Task: estimate the r²SCAN result for Fe2Ga3 (I4/mmm).
Answer: average volume per atom 13.5 Å^3/atom

Measurements on AuSn4 (Aea2) find a volume of 24.84 Å³/atom (diffraction).
Task: estimate the r2SCAN+rVV10 result for eta-AuSn4 (Ccce, No. 68).
Answer: average volume per atom 25.0 Å^3/atom